DFT results

Experimentally, LiScSiO4 (Pnma) has a volume of 10.70 Å³/atom (diffraction).
Task: estimate the r2SCAN result for LiScSiO4 [Pnma].
Answer: mean atomic volume 10.7 Å³/atom

Q: What does r2SCAN give for wurtzite-derived Zn3MoN4?
A: The net magnetization is 0.00 μ_B/atom.

Q: What does HSE06 give for BaLaCuS3 [Pnma, No. 62]?
A: The computed min. direct gap is 1.91 eV and the computed electronic band gap Eg with SOC included is 1.90 eV.

Q: What does r2SCAN give for ScMoO4 [C2/m]?
A: The surface energy weighted by Wulff facet area fractions is 1.03 J/m², the percentage area of the main crystallographic form in the equilibrium habit is 23 %, the ECS flatness is 1.13, the elongation of the Wulff shape is 1.207, the sphericity of the Wulff shape is 0.93 and the 5 nm particle formation energy is -2.714 eV per atom.

Task: estimate the r2SCAN result for HfNb3C4 [Pm-3m, No. 221].
Answer: bulk elastic modulus 295 GPa

Task: estimate the r2SCAN result for the FeCo5Ga6(001) surface [Immm, No. 71] (remark: on the CoGa side of (001), next to Co).
Answer: energy barrier for H2 dissociation from the molecularly adsorbed state (r²SCAN) 0.15 eV, EFS(H2 dissociation, adjacent fragments, r²SCAN) -0.63 eV and H2 dissociation TS energy (r2SCAN) -0.42 eV

Task: estimate the r²SCAN+U+rVV10 result for Pb5Hf5O14 [P1, No. 1].
Answer: mean atomic volume 14.8 Å³/atom

Experiment gives Na2Mg(CO3)2 (R-3) a density of 2.73 g/cm³ (eitelite).
Q: What does r²SCAN+rVV10 give for Na2Mg(CO3)2 [R-3]?
A: The mass per unit volume is 2.81 g/cm3, the formation energy ΔEcp relative to the most competing phases is -9 meV atom⁻¹ and the atomization energy per atom is 5.40 eV per atom.

Q: What does r2SCAN give for Zr4AlN2 [Cmcm, No. 63]?
A: The γ (most stable face and termination, N-rich limit) is 1.70 J/m² and the WF of the most easily formed facet in its most stable termination at the nitrogen-rich chemical potential limit is 3.63 eV.

Q: What does r2SCAN give for the (221) surface of ScCu2Al [Fm-3m]?
A: The surface energy per unit area is 1.67 J/m².

Task: estimate the r2SCAN result for Al2IrO6 [P42/mnm, No. 136].
Answer: first-step weight loss due to O2 release 2.3 %

Q: What does r2SCAN give for the Hf2Ni3Si4(021) surface [Cmce, No. 64] (without spin polarization)?
A: The surface energy per unit area is 2.02 J/m².